According to SevenNet-l3i5 (machine-learned potential), MnP-type CoAs has an atomic volume of 13 A^3/atom. In the lab, it shows a volume of 13.52 Å³/atom (diffraction).
According to DFT (LDA), Ge3Si in P-4m2, No. 115 (-1% biaxial strain in the (100) plane) has an atomic volume of 21 A^3/atom.
According to DFT-PBEsol, FePdNiPt in P4/mmm has an atomic volume of 13 A^3/atom.
According to PET-OMat-S+D3(BJ) (machine-learned potential), KBSi2O6 in P212121 (+3% uniaxial strain along [001]) has an atomic volume of 13 A^3/atom. In the lab, unstrained KBSi2O6 (P212121) shows a volume of 12.23 Å³/atom (diffraction).
At the SevenNet-l3i5 (machine-learned potential) level, ZnGeCSe in I212121, No. 24 (+3% biaxial strain in the (100) plane) shows an atomic volume of 18 A^3/atom.
At the PET-OMAD-S (machine-learned potential) level, indium gallium aluminum phosphide (In2GaAlP4) in P3m1, No. 156 (P3m1 order with 40% unlike pairs) shows an atomic volume of 23 A^3/atom.
At the PET-MAD-S 1.6 (machine-learned potential) level, InAlN2 in P3m1 (-2% biaxial strain in the (10-10) plane) shows an atomic volume of 13 A^3/atom.
At the DFT-PBE level, SmTiVFe10 in Imm2 shows an atomic volume of 13 A^3/atom.
At the DFT-PBEsol level, Na2GeO3 in Cmc21 (+3% biaxial strain in the (001) plane) shows an atomic volume of 14 A^3/atom. When unstrained Na2GeO3 (Cmc21) is measured, the volume is 13.78 Å³/atom (diffraction).
At the PET-OMat-S (machine-learned potential) level, Ni3Cu2Al5 in P4/mmm (+3% uniaxial strain along [110]) shows an atomic volume of 13 A^3/atom.
According to DFT-r2SCAN, titanium tantalum tungsten nitride (TiTaW2N4) in P2/m, No. 10 (at 2.5 GPa) has an atomic volume of 10 A^3/atom.
According to MACE-MPA-0 (machine-learned potential), lanthanum platinum vanadium oxide (La2PtVO6) in P4/mmm, No. 123 has an atomic volume of 13 A^3/atom.
According to DFT-PBE, barium cadmium fluoride (Ba3CdF8) in Pm-3m, No. 221 has an atomic volume of 18 A^3/atom.
According to DFT-PBEsol, HfSiZr2O8 in I-42m has an atomic volume of 11 A^3/atom.
At the PBE+D3(BJ) level, hafnium oxide (HfO2) in P-3m1, No. 164 shows an atomic volume of 14 A^3/atom. When HfO2 (P21/c) is measured, the volume is 11.53 Å³/atom (diffraction).
At the DFT-PBE level, spinel Sn3N4 in Fd-3m shows an atomic volume of 14 A^3/atom.
At the DFT-PBEsol level, Zr4CAs4 in I4/mmm, No. 139 (-3.6% biaxial strain in the (001) plane) shows an atomic volume of 25 A^3/atom.
At the DFT-PBEsol level, 2H-AlN shows an atomic volume of 10 A^3/atom. Experimentally, AlN (P63mc) has a volume of 10.43 Å³/atom (diffraction).
At the DFT-PBEsol level, lithium vanadium oxide (LiV2O4) in Fd-3m, No. 227 (-1.5% biaxial strain in the (001) plane) shows an atomic volume of 9 A^3/atom. Experimentally, unstrained LiV2O4 (Fd-3m) has a volume of 10.00 Å³/atom (295 K, diffraction).
At the PET-OMat-S (machine-learned potential) level, Ni3Ag3Sn2 intermetallic in Pm, No. 6 (+0.8% uniaxial strain along [100]) shows an atomic volume of 16 A^3/atom.
According to GFN1-xTB (tight binding), SiSn in P3m1, No. 156 (+1% biaxial strain in the (11-20) plane) has an atomic volume of 28 A^3/atom.
At the MACE-MPA-0 (machine-learned potential) level, H2CoO2 in Cm, No. 8 shows an atomic volume of 8 A^3/atom.
At the PET-OMAD-S+D3(BJ) (machine-learned potential) level, GaAlSb2 in P3m1 (at 20 GPa) shows an atomic volume of 22 A^3/atom.
According to DFT-PBE, wurtzite GaSb in P63mc, No. 186 (-1% uniaxial strain along [0001]) has an atomic volume of 30 A^3/atom.
At the DFT-PBE level, Pt8Ge3Si5 in Pm, No. 6 (-0.5% biaxial strain in the (001) plane) shows an atomic volume of 16 A^3/atom.
According to DFT-PBEsol, Ag2S in Cmcm (started as P21/c) (remark: doubtful: it relaxed to a cell whose proportions differ from the given one's by over 8%) has an atomic volume of 19 A^3/atom. In experiments on Ag2S (P21/c), the volume is 18.95 Å³/atom (diffraction).
According to DFT-PBEsol, zirconium tungsten silicide (ZrWSi) in P-62m, No. 189 has an atomic volume of 16 A^3/atom.
According to MACE-MPA-0 (machine-learned potential), InNbCSn in P3m1, No. 156 (at 0.5 GPa) has an atomic volume of 20 A^3/atom.
At the PET-OMat-S (machine-learned potential) level, FePdNi2 in Pmm2 shows an atomic volume of 12 A^3/atom.
At the MACE-MPA-0 (machine-learned potential) level, epsilon-FeSi in P213, No. 198 shows an atomic volume of 11 A^3/atom.
At the DFT-PBEsol level, Mn2FeNi9 intermetallic in Cmmm, No. 65 (-2% biaxial strain in the (001) plane) shows an atomic volume of 11 A^3/atom.
According to DFT-PBEsol, potassium sodium iron fluoride (K2NaFeF6) in Fm-3m, No. 225 has an atomic volume of 14 A^3/atom.